Computed values

With PET-OMat-S (machine-learned potential), we obtain for Nb<sub>3</sub>Ru<sub>6</sub>Co<sub>2</sub>Ni (Pmm2, orthorhombic) (remark: without LO-TO splitting) a highest Γ-point phonon frequency of 221 cm-1.
Calculations on Ta<sub>2</sub>Nb<sub>2</sub>V<sub>3</sub>N<sub>7</sub> (C2/m, monoclinic) with PET-OMAD-S (machine-learned potential) (remark: without LO-TO splitting) yield a highest Γ-point phonon frequency of 653 cm-1.
With PET-MAD-S 1.6+D3(BJ) (machine-learned potential), we obtain for ScAs (F-43m, cubic) (remark: without LO-TO splitting) a highest Γ-point phonon frequency of 256 cm-1.
Calculations on ordered Ga<sub>0.5</sub>Al<sub>0.5</sub>Sb (P3m1, trigonal) ((10-10) plane strained biaxially by -1%) with DFT-PBEsol (remark: without LO-TO splitting) yield a highest Γ-point phonon frequency of 330 cm-1.
Calculations on SrTi2SnO6 (P4/mmm) with SevenNet-l3i5 (machine-learned potential) (remark: without LO-TO splitting) yield a highest Γ-point phonon frequency of 684 cm-1.
With DFT-PBEsol, we obtain for ordered Ba<sub>0.5</sub>Sr<sub>0.5</sub>TiO<sub>3</sub> (Cm, monoclinic) ((001) plane strained biaxially by +2%) (remark: without LO-TO splitting) a highest Γ-point phonon frequency of 732 cm-1.
With PET-OMat-S (machine-learned potential), we obtain for NaCuSe (P4/nmm) (remark: without LO-TO splitting) a highest Γ-point phonon frequency of 176 cm-1.
Calculations on RuAl<sub>2</sub> (I4/mmm, tetragonal) ((001)-plane biaxial strain: +1%, cell clamped out of plane) with optB88-vdW (remark: without LO-TO splitting) yield a highest Γ-point phonon frequency of 433 cm-1.
Calculations on SnGeO3 (Amm2) with DFT (LDA) (remark: without LO-TO splitting) yield a highest Γ-point phonon frequency of 727 cm-1.
Calculations on Li<sub>2</sub>O (Fm-3m, cubic) ((110)-plane biaxial strain: +3.6%, cell clamped out of plane) with WC (remark: without LO-TO splitting) yield a highest Γ-point phonon frequency of 503 cm-1. In the lab, unstrained Li2O (antifluorite, Fm-3m) shows a highest zone-centre phonon of 520 cm⁻¹ (powder, Raman spectroscopy).
With DFT-PBEsol, we obtain for ordered In<sub>0.5</sub>Ga<sub>0.5</sub>N (R3m, rhombohedral) (remark: without LO-TO splitting) a highest Γ-point phonon frequency of 647 cm-1.
Calculations on HfZrO4 (P-4m2) (+2% uniaxial strain along [110]) with DFT-PBEsol (remark: without LO-TO splitting) yield a highest Γ-point phonon frequency of 647 cm-1.
With rigid-ion Morse (force field), we obtain for MgScAlO<sub>4</sub> (R3m, rhombohedral) (under an applied pressure of 8 GPa) (remark: without LO-TO splitting) a highest Γ-point phonon frequency of 820 cm-1. Measurements on MgScAlO4 (alloy, R-3m) at ambient pressure find a highest zone-centre phonon of 840 cm⁻¹ (polarised Raman scattering).
Calculations on an atomically thin sheet of ordered InSe<sub>0.5</sub>S<sub>0.5</sub> with AM05 (remark: without LO-TO splitting) yield a highest Γ-point phonon frequency of 276 cm-1.
Calculations on Bi<sub>2</sub>O<sub>2</sub>Se (I4/mmm, tetragonal) with DFT (LDA) (remark: without LO-TO splitting) yield a highest Γ-point phonon frequency of 442 cm-1.
With DFT-PBEsol, we obtain for rutile GeO2 (P42/mnm) (+0.5% biaxial strain in the (001) plane) (remark: without LO-TO splitting) a highest Γ-point phonon frequency of 808 cm-1. Experimentally, unstrained GeO2 (rutile-type, P42/mnm) has a highest zone-centre phonon of 873 cm⁻¹ (300 K, micro-Raman spectroscopy).